Computed values

| Crystal | Space group | Case | Functional | Remark | Atomic volume [Å^3/atom] | expt. |
|---|---|---|---|---|---|---|
| tetragonal InAuNi2 | P4/mmm, No. 123 | - | DFT (PBEsol) | - | 14.2 | - |
| triclinic C20H16Br4FeS8Se8 | P-1, No. 2 | -1% uniaxial strain along [010] | rVV10 | - | 15.5 | - |
| rhombohedral ordered In0.8Al0.2P0.8As0.2 | R3m, No. 160 | - | r2SCAN meta-GGA | - | 25.1 | - |
| Y2Pd3ZnSi4 | P-4m2 | -1% biaxial strain in the (001) plane | PET-OMAD-S (machine-learned potential) | - | 16.7 | - |
| monoclinic Cd2Ge3 | C2/m, No. 12 | - | r2SCAN meta-GGA | - | 20.9 | - |
| C15 Al2Y | - | - | MACE-MPA-0 (machine-learned potential) | - | 20.4 | - |
| rhombohedral NiCoMn5 | R3m, No. 160 | - | r2SCAN meta-GGA | - | 10.4 | - |
| tetragonal NiPtFeMn | P4mm, No. 99 | - | DFT (PBEsol) | not the ground state | 12.8 | - |
| orthorhombic Fe3Mo | Pmmn, No. 59 | - | EAM (force field) | doubtful: it relaxed to a cell whose proportions differ from the given one's by over 8% | 12.3 | - |
| orthorhombic Co2C | Pnnm, No. 58 | - | r2SCAN meta-GGA | - | 8.9 | volume 9.38 Å³/atom (diffraction) |
| tetragonal Au5Ta | P4/mmm, No. 123 | +1.5% uniaxial strain along [100] | DFT (PBEsol) | - | 17.3 | - |
| BaZrIrAl | F-43m | - | MACE-MPA-0 (machine-learned potential) | - | 20.9 | - |
| tetragonal Tl2Cr5Ti | P-4m2, No. 115 | - | PET-OMat-S (machine-learned potential) | - | 15.2 | - |
| tetragonal CoScC2 | P4/nmm, No. 129 | - | SOGGA | - | 9.8 | - |
| tetragonal CsO2 | I4/mmm | +2.4% biaxial strain in the (001) plane | DFT (PBEsol) | - | 23.2 | unstrained CsO2 (I4/mmm): volume 24.55 Å³/atom (diffraction) |
| monoclinic Al2Se3S2 | Cm, No. 8 | - | PET-OMAD-S+D3(BJ) (machine-learned potential) | - | 20.7 | - |
| NaNdO2 | R-3m | - | SevenNet-l3i5 (machine-learned potential) | - | 15.8 | - |
| tetragonal Cu2NiAl2 | I4/mmm, No. 139 | - | r2SCAN meta-GGA | - | 12.1 | - |
| triclinic C18H4Cl4N4S4 | P-1, No. 2 | at 2 GPa | PET-MAD-S 1.6+D3(BJ) (machine-learned potential) | - | 12.2 | C18H4Cl4N4S4 (P-1) at ambient pressure: volume 13.47 Å³/atom (93 K, diffraction) |
| trigonal Sn2GeSeTe2 | P3m1, No. 156 | - | DFT (PBEsol) | - | 27.9 | - |
| rhombohedral Hg3Cd4S6Se | R3m, No. 160 | - | r2SCAN meta-GGA | - | 26.2 | - |
| tetragonal ordered CdS0.5Se0.25Te0.25 | P-4m2, No. 115 | - | DFT (PBEsol) | - | 27.6 | - |
| cubic Sc3As4 | I-43d, No. 220 | - | r2SCAN meta-GGA | - | 19.6 | - |
| orthorhombic PtCu5TaTi | Pmm2, No. 25 | -3.6% biaxial strain in the (001) plane | DFT (PBEsol) | - | 12.9 | - |
| Nb2W5 | R-3m | - | optPBE-vdW | - | 16.7 | - |
| cubic BaSbO3 | Pm-3m, No. 221 | at 2 GPa | DFT-LDA | - | 14.4 | - |
| monoclinic AuAgMo16 | C2/m, No. 12 | -0.8% uniaxial strain along [100] | r2SCAN meta-GGA | - | 15.9 | - |
| rhombohedral C3H12AlN | R3m, No. 160 | - | rVV10 | - | 9.2 | - |
| monoclinic C6N6S3 | P21, No. 4 | - | r2SCAN+D3(BJ) | - | 16.3 | C6N6S3 (Pbca): volume 18.88 Å³/atom (diffraction) |
| cubic Hg3BeS4 | P-43m, No. 215 | - | DFT (PBEsol) | - | 22.1 | - |
| LuNi4Ga2Al | R-3m | - | r2SCAN meta-GGA | - | 13.7 | - |
| C4OS5 | Pc | at 2 GPa | r2SCAN+D3(BJ) | - | 16.1 | C4OS5 (Pc) at ambient pressure: volume 18.66 Å³/atom (294 K, diffraction) |